First-principles data

Al [Fm-3m, cubic], under 3 GPa pressure by DFT (r2SCAN) → mean atomic volume 15.5 A^3/atom [experimental value: Al (Fm-3m) at ambient pressure: volume = 16.60 Å³/atom (diffraction)]
Hf$_{2}$Si [I4/mcm, tetragonal] by DFT (PBEsol) → mean atomic volume 18.1 A^3/atom
AuCu3-type YIn3 [Pm-3m] by DFT (LDA) → mean atomic volume 23.0 A^3/atom [experimental value: volume = 24.33 Å³/atom (diffraction)]
Zr$_{3}$ScN$_{4}$ [Pm-3m, cubic] by PET-OMAD-S (machine-learned potential) → mean atomic volume 11.6 A^3/atom
L12 PdCu$_{3}$ [Pm-3m, cubic], biaxial ε$_{∥}$ = +0.8%, (001) plane by CHGNet 0.3.0 (machine-learned potential) → mean atomic volume 12.8 A^3/atom [experimental value: unstrained PdCu3 (Pm-3m): volume = 12.56 Å³/atom (diffraction)]
O3-NaRhO$_{2}$, biaxial ε$_{∥}$ = +2%, (11-20) plane by DFT (PBEsol) → mean atomic volume 11.1 A^3/atom [experimental value: unstrained NaRhO2 (R-3m): volume = 10.75 Å³/atom (diffraction)]
Heusler HfPd$_{2}$Al [Fm-3m, cubic] by DFT (PBEsol) → mean atomic volume 16.0 A^3/atom
MgZnSe$_{2}$ [R-3m, rhombohedral] by PET-MAD-S 1.6 (machine-learned potential) → mean atomic volume 19.7 A^3/atom
galena (PbS) [Fm-3m, cubic] by DFT (PBEsol) → mean atomic volume 25.6 A^3/atom [experimental value: volume = 25.86 Å³/atom (120 K, diffraction)]
SiC [P3m1, trigonal], biaxial ε$_{∥}$ = -1.5%, (0001) plane by GFN1-xTB (tight binding) → mean atomic volume 11.3 A^3/atom [experimental value: unstrained SiC (R3m): volume = 10.35 Å³/atom (diffraction)]
C15 HfZn$_{2}$, biaxial ε$_{∥}$ = +0.8%, (001) plane by DFT (LDA) → mean atomic volume 15.1 A^3/atom [experimental value: unstrained HfZn2 (Fd-3m): volume = 16.34 Å³/atom (diffraction)]
wurtzite GaN by PET-MAD-S 1.6 (machine-learned potential) → mean atomic volume 11.4 A^3/atom [experimental value: volume = 11.52 Å³/atom (diffraction)]
zinc-blende ZnSe, uniaxial strain ∥ [001]: -1% by Stillinger-Weber (force field) → mean atomic volume 22.7 A^3/atom [experimental value: unstrained ZnSe (F-43m): volume = 22.76 Å³/atom (diffraction)]
HfZrTi2N4 [P4mm] by DFT (PBEsol) → mean atomic volume 10.6 A^3/atom
C15 TaV$_{2}$, under 4 GPa pressure by DFT (r2SCAN) → mean atomic volume 14.6 A^3/atom [experimental value: TaV2 (Fd-3m) at ambient pressure: volume = 15.29 Å³/atom (diffraction)]
rock-salt ScN [Fm-3m, cubic], uniaxial strain ∥ [110]: +2.4% by PW91 → mean atomic volume 11.6 A^3/atom [experimental value: unstrained ScN (Fm-3m): volume = 10.94 Å³/atom (diffraction)]
rock-salt TiC, under 12 GPa pressure by DFT (PBEsol) → mean atomic volume 9.5 A^3/atom [experimental value: TiC (Fm-3m) at ambient pressure: volume = 10.13 Å³/atom (diffraction)]
zinc-blende InP [F-43m] by rSCAN → mean atomic volume 25.7 A^3/atom [experimental value: volume = 25.03 Å³/atom (diffraction)]
strontiofluorite (SrF$_{2}$), biaxial ε$_{∥}$ = +0.75%, (110) plane by DFT (PBEsol) → mean atomic volume 16.1 A^3/atom [experimental value: unstrained SrF2 (Fm-3m): volume = 15.54 Å³/atom (diffraction)]
Ti$_{2}$Cd [I4/mmm, tetragonal] by DFT (PBEsol) → mean atomic volume 17.6 A^3/atom [experimental value: volume = 18.36 Å³/atom (diffraction)]
zinc-blende GaP, biaxial ε$_{∥}$ = +0.75%, (001) plane by rSCAN → mean atomic volume 20.7 A^3/atom [experimental value: unstrained GaP (F-43m): volume = 20.24 Å³/atom (diffraction)]
Cd2HgSe3 [I-4m2] by Stillinger-Weber (force field) → mean atomic volume 27.8 A^3/atom
B1 LiCl, under 2 GPa pressure by DFT (PBE) → mean atomic volume 16.2 A^3/atom [experimental value: LiCl (Fm-3m) at ambient pressure: volume = 17.00 Å³/atom (diffraction)]
Ta$_{2}$NbCN$_{2}$ [P3m1, trigonal] by PET-OMat-S (machine-learned potential) → mean atomic volume 11.2 A^3/atom
SrNa [Pm-3m, cubic] by PET-OMat-S (machine-learned potential) → mean atomic volume 45.6 A^3/atom
TaSiN2 [P3m1] by DFT (PBEsol) → mean atomic volume 10.9 A^3/atom
B2 IrAl [Pm-3m, cubic] by DFT (r2SCAN) → mean atomic volume 13.5 A^3/atom
nickeline (NiAs) [P63/mmc], at 10 GPa by DFT (PBEsol) → mean atomic volume 13.1 A^3/atom [experimental value: NiAs (P63/mmc) at ambient pressure: volume = 14.07 Å³/atom (diffraction)]
vacancy-ordered double perovskite Rb$_{2}$SnCl$_{6}$, under 0.5 GPa pressure by DFT (r2SCAN) → mean atomic volume 28.2 A^3/atom [experimental value: Rb2SnCl6 (Fm-3m) at ambient pressure: volume = 28.94 Å³/atom (diffraction)]
rutile-type OsO$_{2}$, under 2.5 GPa pressure by PET-OMAD-S (machine-learned potential) → mean atomic volume 10.4 A^3/atom [experimental value: OsO2 (P42/mnm) at ambient pressure: volume = 10.75 Å³/atom (diffraction)]
α-Ti, under 1.5 GPa pressure by DFT (r2SCAN) → mean atomic volume 17.1 A^3/atom [experimental value: Ti (P63/mmc) at ambient pressure: volume = 17.66 Å³/atom (diffraction)]
TaW [P4/nmm], 4 + 4 superlattice by DFT (r2SCAN) → mean atomic volume 16.9 A^3/atom